At the r²SCAN level, the barium palladium telluride BaPd₂Te₄ [P2₁/m, monoclinic] shows a hole effective mass (harmonic mean over directions) of 0.736 mₑ.

At the r²SCAN level, the Fe-Ir compound Fe₅Ir₄ [I4/mmm, tetragonal] (shear strain of +2.4% between the [110] and [001] directions) (remark: not the ground state) shows a magnetic moment of 1.6 μB/atom.

At the r2SCAN+D3(BJ)-ATM+SOC level, the silver telluride Ag₂Te₃ [R3̄m, rhombohedral] shows a D(E) averaged from about 0.2 eV below to about 0.2 eV above E_F of 0.560 states/eV per atom.

According to PET-OMAD-S (machine-learned potential), Sn₃SeTe₂ [P3̄m1, trigonal] has a bulk modulus of 46 GPa.

According to r²SCAN, the vanadium palladium silicide VPd₅Si [P4/mmm, tetragonal] (fixed TiPd₅Si cell) has a bulk modulus of 177 GPa.

According to r²SCAN, AuAgIn2 [P3m1] (at 2 GPa) has an a-axis length of 3.155 Å, a length of lattice vector c of 9.569 Å, a mass per unit volume of 10.76 g/cm³, an avg. NN distance r_NN of 2.890 Å, a shortest In–X distance (X in the first shell) of 2.908 Å and a longest In bond length in the first coordination shell of 3.323 Å.

At the PBEsol level, Zr2VSb [P4/mmm] (on the lattice of Zr2NbSb) shows a D(E) averaged from about 0.2 eV below to about 0.2 eV above E_F of 0.827 states/eV per atom and a Fermi-surface average of v_F of 2.945 10⁵ m/s.

According to optB88-vdW, the scandium cobalt silicide Sc₂Co₃Si [P6₃/mmc, hexagonal] (remark: doubtful: it includes the strain energy of another functional's geometry) has a formation energy per atom of -0.6 eV/atom.

At the SG4 level, the Ag-Cu-Co-Sn compound AgCuCoSn [Pmmm, orthorhombic] (shear strain of +1.5% between the [010] and [100] directions) shows a D(E) averaged from about 0.2 eV below to about 0.2 eV above E_F of 0.643 states/eV per atom, a Fermi-surface average of v_F of 3.659 10⁵ m/s, a strain-induced change in total energy of 0.968 meV/atom and a shearing stress of 1.431 GPa.

According to PBEsol, the iron cobalt silicide FeCo₃Si₂ [Cm, monoclinic] (Cm site ordering, fraction of unlike pairs = 53%) has a D(E) averaged from about 0.4 eV below to about 0.4 eV above E_F of 0.970 states/eV per atom, a degree of spin polarisation around E_F of -29.75 %, a maximum spin magnetic moment on a single atom of 1.319 μB and an E − E(C2/m order, 47% unlike pairs) of 40.61 meV/atom.

According to LAK, ordered GeSSe₀.₅Te₀.₅ [Pm, monoclinic] (+1.5% biaxial strain parallel to (100)) has a calculated VBM–CBM gap of 0.0 eV.

According to rMS-RPBEl, the barium platinum silicide BaPtSi₃ [I4mm, tetragonal] has an average volume per atom of 20 A^3/atom.

At the AM05 level, the Ti-Cu-Al compound Ti₂CuAl [P2₁/m, monoclinic] (+2.4% uniaxial strain parallel to [100]) shows a D(E) averaged from about 0.2 eV below to about 0.2 eV above E_F of 0.780 states/eV per atom.

At the r²SCAN level, the palladium gallium chloride PdGaCl₆ [P1̄, triclinic] shows an average volume per atom of 22 A^3/atom.

According to MN12-SX, Bi₂O₂Te [I4/mmm, tetragonal] (+1% axial strain along [110] at fixed cross-section) has a calculated lowest direct band-gap energy E_dir of 1.645 eV.

According to PET-OMat-S (machine-learned potential), the Ta-Al compound Ta₆Al₇ [R3̄m, rhombohedral] has a bulk modulus of 153 GPa.

According to r²SCAN, ordered BaSrSi₀.₅Ge₀.₅S₄ [Pm, monoclinic] has an average volume per atom of 26 A^3/atom.

According to r²SCAN, Sc₄P₂Se₃ [C2/m, monoclinic] has an average volume per atom of 23 A^3/atom.

According to r²SCAN, ordered Nb₀.₅Ta₀.₅Co₅ [P312, trigonal] (P = 1.5 GPa) has a magnetic moment of 1.1 μB/atom.

At the r²SCAN level, the magnesium boride MgB₄ [Pnma, orthorhombic] shows an average volume per atom of 9 A^3/atom. Measurements on it find a volume of 9.04 Å³/atom (diffraction).

According to PET-OMat-S (machine-learned potential), the Zr-Ru-Ga compound Zr₄RuGa [P4/mcc, tetragonal] (remark: without LO-TO splitting) has a highest optical phonon frequency at Γ of 225 cm^-1.

According to optB88-vdW, the manganese boride Mn₂B [I4/mcm, tetragonal] (P = 6 GPa) has a D(E) averaged from about 0.2 eV below to about 0.2 eV above E_F of 0.799 states/eV per atom.

At the HISS level, the La-Zn-Ga compound LaZnGa [P6₃/mmc, hexagonal] shows an average volume per atom of 24 A^3/atom.

According to r²SCAN, CoNi8 [I4/mmm] has a D(E) averaged from about 0.2 eV below to about 0.2 eV above E_F of 1.034 states/eV per atom, a degree of spin polarisation around E_F of -72.63 % and a maximum spin magnetic moment on a single atom of 2.005 μB.